{"formula": "CaMg2Cu2", "sg": "P-1", "xc": "r2SCAN", "bulk modulus B [GPa]": 46}
{"formula": "FePdRh", "sg": "P4/nmm", "case": "(100) surface, 5.4 Å film", "xc": "LDA", "net magnetization [μB/atom]": 1.3}
{"formula": "SeTeZn2", "sg": "I-42d", "xc": "PBEsol", "atomic volume [Å³/atom]": 25}
{"formula": "B2IrLa2N2Rh", "sg": "P-4m2", "case": "(001) surface, 22.5 Å film", "xc": "PBEsol", "calculated bandgap energy [eV]": 0.0}
{"formula": "Al3LaO6", "sg": "C2/c", "xc": "PBEsol+D3(BJ)", "remark": "doubtful: it includes the strain energy of another functional's geometry", "formation energy per atom [eV per atom]": -3.1}
{"formula": "GaInLaY", "sg": "P4mm", "xc": "HSE06", "calculated bandgap energy [eV]": 0.0}
{"formula": "NbSi2Zr2", "sg": "P4/mbm", "xc": "PET-OMAD-S (machine-learned potential)", "remark": "without LO-TO splitting", "highest Γ-point phonon frequency [1/cm]": 412}
{"formula": "Ag7Au4", "sg": "P-6m2", "case": "neutral point defect Va_Au (10-fold site), 33-atom cell", "xc": "r²SCAN+SOC", "average DOS within approximately ±0.4 eV of the Fermi level [states/eV per atom]": 0.271}
{"formula": "In2GaAl3Sb6", "sg": "P3m1", "case": "neutral Ga interstitial, 36-atom cell", "xc": "r2SCAN", "largest atomic shift in the host crystal [Å]": 0.161}
{"formula": "Ge3Mg4O16Sn3", "sg": "P3m1", "case": "neutral point defect Va_Mg (site 2 of 4), 26-atom cell", "xc": "MN15-L", "net spin magnetic moment per cell [Bohr magnetons]": 2, "largest on-site spin moment [Bohr magnetons]": 0.388}
{"formula": "CeTiGe", "sg": "P4/nmm", "case": "(100) surface, 4.0 Å film", "xc": "r2SCAN", "remark": "doubtful: the cell isn't fully relaxed", "average DOS within approximately ±0.2 eV of the Fermi level [states/eV per atom]": 0.857, "DOS spin polarization near E_F [%]": -7.97, "largest on-site spin moment [Bohr magnetons]": 1.115}
{"formula": "modified spinel zinc silicate", "case": "point defect Mg_Zn (site 3 of 3), 1 in 8", "xc": "LDA", "remark": "doubtful: it includes the strain energy of another functional's geometry", "ΔE_sub [eV]": -3.2}
{"formula": "Ga2GeRh2", "sg": "P-3m1", "case": "point defect Pb_Ga, 1 in 12", "xc": "r2SCAN", "average DOS within approximately ±0.4 eV of the Fermi level [states/eV per atom]": 0.442}
{"formula": "CuMg4Pt", "sg": "I422", "case": "(100) surface, 9.6 Å film", "xc": "HSE12s", "work function φ [eV]": 3.3}
{"formula": "Ba2CuGa7", "sg": "P4mm", "case": "neutral point defect Va_Ga (site 3 of 5), 30-atom cell, from the pure elements", "xc": "WC", "remark": "doubtful: it includes the strain energy of another functional's geometry", "defect formation enthalpy ΔH_f [eV]": 1.5}
{"formula": "CaLu2Po4", "sg": "P2/m", "case": "neutral point defect Va_Lu (site 2 of 2), 28-atom cell", "xc": "HSE06", "calculated max. energy gap near E_F [eV]": 1.056, "calculated energy of the lowest unoccupied state relative to the highest occupied state [eV]": 0.000}
{"formula": "MgO4Zn3", "sg": "P2_1/m", "case": "neutral point defect Va_Zn (site 1 of 3), 32-atom cell", "xc": "M06-SX", "calculated max. energy gap near E_F [eV]": 2.967, "calculated energy of the lowest unoccupied state relative to the highest occupied state [eV]": 0.000, "net spin magnetic moment per cell [Bohr magnetons]": 2, "largest on-site spin moment [Bohr magnetons]": 0.323, "measured": "Mg0.25Zn0.75O (alloy, wurtzite, P63mc): band gap 3.8 eV (film, 300 K, optical absorption)"}
{"formula": "Li2NbO3", "sg": "C2/m", "xc": "SevenNet-0 (machine-learned potential)", "remark": "without LO-TO splitting", "highest Γ-point phonon frequency [1/cm]": 630}
{"formula": "In3BAs2Sb2", "sg": "Cm", "xc": "MACE-MPA-0+D3(BJ) (machine-learned potential)", "G_VRH [GPa]": 18.66, "aggregate Young's modulus Y (VRH) [GPa]": 50.50, "VRH Poisson's ratio": 0.353, "empirically estimated Vickers hardness [GPa]": 2.817, "longitudinal acoustic velocity (polycrystalline average) [km s⁻¹]": 3.788, "shear sound speed (polycrystalline) [km s⁻¹]": 1.804}
{"formula": "Al8Au4Ca", "sg": "I4/mmm", "xc": "MACE-MPA-0 (machine-learned potential)", "atomic volume [Å³/atom]": 18}
{"formula": "MgPbSe2", "sg": "R3m", "case": "(11-20) surface, 12.0 Å film", "xc": "r²SCAN+rVV10", "ionization potential (IP) [eV]": 5.0}
{"formula": "BaBiCuTe3", "sg": "P-1", "case": "neutral point defect Va_Bi, 36-atom cell", "xc": "HSE06", "remark": "doubtful", "net spin magnetic moment per cell [Bohr magnetons]": 0.000, "largest on-site spin moment [Bohr magnetons]": 0.121}
{"formula": "Rh5Ru4", "sg": "I4/mmm", "case": "neutral point defect O_i, 27-atom cell, Rh-rich", "xc": "mBEEF", "remark": "doubtful: it includes the strain energy of another functional's geometry", "defect formation enthalpy ΔH_f [eV]": 1.5}
{"formula": "cadmium indium selenide (CdIn2Se4)", "sg": "I4_1/amd", "case": "point defect Zn_In, 1 in 8", "xc": "PBEsol", "ΔE_sub [eV]": 1.1}